Computed values

When thorium diselenide (space group Pnma, #62) is calculated with r2SCAN's bands fitted to HSE06's (with spin-orbit coupling), the HSE06+SOC band gap of the bands used is 1.03 eV.

When Ho2CCl2 (space group P-3m1) is calculated with rev-vdW-DF2 (remark: 4f levels left out), the computed band gap Eg is 0.81 eV.

We ran Boltzmann equation in r2SCAN, with Be's mass set to 65.4 on Zn3BeS4 (space group R3m, #160) (temperature: 300, grain: 20, mass of: Be, mass: 65.4) and found that its relative coherence contribution to the lattice thermal conductivity at 300 K (BTE, r2SCAN, one element's mass changed) is 2.31 %, its Γ_4ph/Γ_total of heat-carrying phonons at 300 K (r2SCAN, BTE, mass of one element changed) is 10.2 %, its mean free path above which phonons carry half of the heat at 300 K (Boltzmann transport equation, r²SCAN, altered mass for one element) is 104.7 nm, its κL along a at 300 K (BTE, r2SCAN, one element's mass modified) is 13.70 W m-1 K-1, its κl,b (300 K, BTE, r2SCAN, mass substitution on one element) is 13.70 W m-1 K-1 and its κL along c at 300 K (r2SCAN BTE, mass of one atomic species changed) is 15.89 W m-1 K-1.

When ScInTe3 (space group Cmc2_1, #36) is calculated with r2SCAN+rVV10 (remark: without LO-TO splitting), the top zone-centre optical mode is 234 cm⁻¹.

We ran DFT (r2SCAN) on baddeleyite-type NbON (space group P21/c) and found that its phononic thermal conductivity κph parallel to the crystallographic a axis at 300 K from the BTE at the r2SCAN level is 19.34 W m-1 K-1, its κ_lat,b (300 K, BTE, r2SCAN) is 20.49 W m-1 K-1, its c-axis lattice thermal conductivity at 300 K from the Boltzmann transport equation with r2SCAN is 19.18 W m-1 K-1, its mean free path above which phonons carry half of the heat at 300 K (Boltzmann transport, r²SCAN) is 51.9 nm, its isotope-pure κph at T = 300 K, averaged over directions (BTE, r2SCAN) is 19.73 W m-1 K-1 and its four-phonon scattering fraction for heat-carrying modes at 300 K from the Boltzmann transport equation with r2SCAN is 2.5 %.

When Ti3TaN (space group Pm, #6) is calculated with DFT (r2SCAN), the cell volume per atom is 14.7 Å³ per atom.

We ran HSE06+D3 on sodium cyanate (space group R3m, #160) and found that its ΔHf is -1.00 eV per atom. Experimentally, it has a formation enthalpy of -405 kJ/mol (298.15 K, critically evaluated thermochemical data).

We ran HSEsol on chalcopyrite CuGaS2 (space group I-42d) and found that its cell volume per atom is 18.3 Å³ per atom. In the lab, CuGaS2 (I-42d) shows a volume of 18.75 Å³/atom (diffraction).

We ran r2SCAN+rVV10 on pyrochlore scandium pyrogermanate and found that its incompressibility is 239 GPa.

We ran Boltzmann equation in the hybrid HSE06, with Mg's mass set to 112.4 on MgCd2ZnTe4 (space group I-4, #82) (temperature: 300, mass of: Mg, mass: 112.4) and found that its wave-like tunneling fraction of κL at 300 K from the HSE06 Boltzmann transport equation with one element's atomic mass altered is 1.76 %, its HSE06-BTE ratio of four-phonon to total scattering for heat-conducting modes at T = 300 K, with the mass of one atomic species altered is 17.3 %, its 50% heat accumulation mean free path Λ50 at 300 K from the Boltzmann transport equation (HSE06, mass substitution on one element) is 158.3 nm, its κL along a at 300 K (HSE06 BTE, one element's mass changed) is 5.61 W m-1 K-1, its HSE06 phonon thermal conductivity in the b direction at 300 K from Boltzmann transport theory with one element's mass artificially altered is 5.61 W m-1 K-1 and its κph parallel to c at 300 K from the Peierls–Boltzmann equation at the HSE06 level, with one element assigned a different mass is 5.21 W m-1 K-1.

We ran HSE06 with spin-orbit coupling on lanthanum oxytelluride (space group P-3m1, #164) and found that its difference between the direct and fundamental band gaps (HSE06+SOC) is 0.13 eV and its decrease in the HSE06 bandgap on including SOC is 0.29 eV.

We ran DFT (r2SCAN) on SmRhSn (space group P-62m) (remark: 4f moments left out) and found that its magnetization M is 0.00 Bohr magnetons per atom.